Simulation summary

* TaWSi4 in Cmmm, V substituting for Ta, 1 in 6: r²SCAN N(E) within ~0.4 eV of EF 0.244 states/eV per atom
* Ni₃S₂ in R32, (0001) face, film thickness 4.7 Å: r²SCAN N(E) within ~0.2 eV of EF 1.139 states/eV per atom
* Sc2InAlO6 in R3, Zr substituting for Sc (site 1 of 2), 1 in 8: PBEsol unit-cell parameter a 5.288 angstrom, length of lattice vector c 13.76 angstrom, average bond length at the dopant site (6 nearest neighbors) 2.091 angstrom, change in average atomic volume 1.137 %
* TaSi₂ in P3₂12, point defect Ge_Si, 1 in every 18 substituted: r²SCAN substitution energy 0.49 eV
* Al₈AsPSb₆ in Amm2: PBEsol (remark: doubtful) harmonic average of the effective mass of holes over crystal directions 0.337 m0
* Cu₂InAl₃ in Fmm2, (1 1 0) face, film thickness 6.5 Å: PBEsol (remark: doubtful) N(E) within ~0.2 eV of EF 0.296 states/eV per atom
* HfRe₂S₃Se₃, ultrathin sheet: SCAN (remark: doubtful: it includes the strain energy of another functional's geometry) formation enthalpy -0.80 eV atom⁻¹
* LuReNiAl in F4̄3m, (1 1 0) face, film thickness 8.9 Å: PBE+rVV10L calculated bandgap energy 0.00 eV
* TaNb₃Ru₄ in Cmmm: r²SCAN (remark: doubtful: it includes the strain energy of another functional's geometry) formation enthalpy -0.33 eV atom⁻¹
* Ti₂N₂O in Cmc2₁: MACE-MPA-0 (machine-learned potential) polycrystalline shear modulus in the Voigt-Reuss-Hill approximation 25.73 GPa, VRH Young's modulus 68.77 GPa, VRH Poisson's ratio 0.337, longitudinal sound speed in the polycrystalline material 6.158 km s⁻¹, transverse sound velocity vt of the polycrystalline aggregate 3.057 km s⁻¹, Debye characteristic temperature from elastic data 398.3 K
* Al₄C₂SO in Pm: r²SCAN (remark: doubtful: it includes the strain energy of another functional's geometry) ΔE_mix vs. R3m Al₂CO and R3m Al₂CS 13.78 meV/atom
* rhombohedral WS₂, ultrathin sheet, 2L: rev-vdW-DF2 (remark: doubtful) E_vac − E_VBM 5.53 eV; vs measured: WS2 (R3m): ionisation energy 5.74 eV (film, 1 layer)